Computed values

Within SevenNet-l3i5 (machine-learned potential), Pb3BiRb2 in R-3m is found to have a lowest zone-center optical phonon frequency (negative if imaginary) of -50.49 cm-1.
Sn2Mg2STe3 in Pmmm was studied in DFT (PBEsol), where its largest S–ligand distance in the first coordination shell equals 3.040 Å.
Within DFT-LDA, InAgTi2O6 in I-42m is found to have a computed energy band gap of 1.0 eV.
ZnAg in P4/mmm (started as Cmmm) was studied in DFT (PBE) (remark: doubtful: it includes the strain energy of another functional's geometry), where its formation energy from the elements equals 0.0 eV/atom. As measured, ZnAg (phase not stated) has a formation enthalpy of -14.2 kJ/mol (298 K).
PdAu3Ag in P3m1 was studied in PET-OMat-S (machine-learned potential), where its volume equals 20 Å^3/atom.
Within PET-OMAD-S (machine-learned potential), GaInN2 in P3m1 (at 3 GPa) is found to have a lowest zone-center optical phonon frequency (negative if imaginary) of 99.18 cm-1.
Within MACE-MPA-0 (machine-learned potential), W3NbTa4C4 in Pm is found to have a K_0 of 293 GPa.
TiWO5 in Amm2 was studied in DFT (PBEsol), where its crystallographic density D_x equals 5.715 g/cm³, its mean nearest-neighbour (NN) spacing equals 1.883 Å, its lattice constant a equals 3.761 Å, its b equals 3.801 Å, its unit-cell parameter c equals 12.67 Å and its average distance from the Ti site to its 5 nearest neighbors equals 1.933 Å.
Within DFT (PBE), V2S5 in Pbam (at 1.5 GPa) is found to have a crystallographic density D_x of 2.817 g/cm³, a mean nearest-neighbour (NN) spacing of 2.148 Å and a minimum nearest-neighbour distance for V of 2.092 Å. In experiments on V2S5 (phase not stated) at ambient pressure, the density is 3 g/cm³ (288 to 298 K).
MgSn2Cd3S6 in P4mm was studied in rVV10, where its formation energy from the elements equals -0.5 eV/atom.
C15 Al2Y (-0.5% biaxial strain in the (001) plane) was studied in PW91, where its D(E) averaged from about 0.2 eV below to about 0.2 eV above E_F equals 0.588 states/eV per atom, its elastic strain energy equals 0.640 meV atom⁻¹ and its average in-plane normal stress (+ tensile, − compressive) equals -0.977 GPa.
Within MACE-MPA-0 (machine-learned potential), InCuCo in P6_3/mmc is found to have a C44 of 32.51 GPa.
betaII-VLi3O4 (+1.5% biaxial strain in the (001) plane) was studied in PET-OMat-S+D3(BJ) (machine-learned potential), where its elastic strain energy equals 1.950 meV atom⁻¹ and its average in-plane normal stress (+ tensile, − compressive) equals 1.927 GPa.
Within PET-MAD-S 1.6 (machine-learned potential), ZnMgSe2 in P-4m2 is found to have a volume of 24 Å^3/atom.
ZnReTaMg in F-43m was studied in MACE-MPA-0 (machine-learned potential), where its aggregate compressional wave velocity V_P equals 4.347 km/s, its polycrystalline shear wave velocity equals 2.004 km/s and its θ_D from the mean sound velocity equals 267.8 K.
VTaLi2O6 in P4/m (on the lattice of Li2TaNbO6) was studied in DFT (PBE), where its mean nearest-neighbour (NN) spacing equals 2.040 Å and its average distance from the V site to its 6 nearest neighbors equals 1.931 Å.
Within DFT (PBEsol), tetragonal TiPbO3 in P4mm is found to have a lattice constant a of 3.875 Å, a unit-cell parameter c of 4.207 Å, a crystallographic density D_x of 7.967 g/cm³, a mean nearest-neighbour (NN) spacing of 1.996 Å, a shortest O nearest-neighbour distance of 1.773 Å and a largest O–ligand distance in the first coordination shell of 1.970 Å. As measured, TiPbO3 (P4mm) has a = 3.901, c = 4.15 Å (300 K, synchrotron powder XRD) and a density of 7.9 g/cm³ (single crystal).
Gd3Y3Fe23 in R3m was studied in PBE+U, where its net magnetic moment μ equals 1.0 μB per atom. As measured, Gd3Y3Fe23 (Th6Mn23 type, Fm-3m) has a saturation moment per atom of 0.876 μB (powder, 4.2 K, Faraday magnetometry).
Within SevenNet-0 (machine-learned potential), Co in Fm-3m is found to have a shear modulus (VRH average) of 56.41 GPa, a Young's modulus (Voigt–Reuss–Hill average) of 146.7 GPa, a C11 of 168.6 GPa, a C12 of 99.55 GPa, a C44 of 78.39 GPa and a VRH Poisson's ratio of 0.300. In the lab, Co (Fm-3m) shows a Young's modulus of 199.7 GPa (β (fcc), 298 K), a C11 of 225 GPa (298 K), a C12 of 160 GPa (298 K), a C44 of 92 GPa (298 K) and a Poisson's ratio of 0.337 (β (fcc), 298 K). In the lab, Co (P63/mmc) shows a shear modulus of 75 GPa.
SiO2 in C2/m was studied in DFT-LDA, where its formation energy from the elements equals -3.0 eV/atom. Experimentally, SiO2 (alpha quartz, P3121) has a formation enthalpy of -910.7 kJ/mol (single crystal, 298.15 K).
half-Heusler PdMnSb (spins alternating (001) planes) was studied in SCAN, where its net magnetic moment μ equals 0.0 μB per atom. In the lab, PdMnSb (F-43m) shows a net moment of 1.32 μB/atom.
Within DFT (PBE), Suzuki-type CoLi6Cl8 is found to have a max. atomic spin moment m_s of 2.484 μ_B.
Pt2Mo-type Ni2V in Immm (-1% uniaxial strain along [010]) was studied in MACE-MPA-0 (machine-learned potential), where its elastic strain energy equals 0.407 meV atom⁻¹ and its uniaxial tensile stress (negative in compression) equals -1.089 GPa.
Within PET-MAD-S 1.6 (machine-learned potential), AlMo6Ge in Pm-3 (remark: without LO-TO splitting) is found to have a highest phonon wavenumber at q = 0 (without LO–TO splitting) of 337 cm-1.